Calculated properties

Formula & Symmetry & System & Method & Remark & V/N [Å3/atom] & observed \\
\hline
Ti3Ag3Au & Cmcm & Cmcm order with 44% unlike pairs & MACE-MPA-0 (machine-learned potential) & - & 17.1 & - \\
C16H4Cl4N4 & P-1 & (010)-plane biaxial strain: +0.5% & PET-OMAD-S+D3(BJ) (machine-learned potential) & doubtful: it relaxed to a cell whose proportions differ from the given one's by over 8% & 12.3 & unstrained C16H4Cl4N4 (P-1): volume 12.89 Å³/atom (296 K, diffraction) \\
YSiGe & P-6m2 & P-6m2 ordered phase, 33% dissimilar pairs & PBEsol & - & 19.8 & - \\
zinc monoselenide & R-3m & - & vdW-DF-cx & - & 25.0 & ZnSe (F-43m): volume 22.76 Å³/atom (diffraction) \\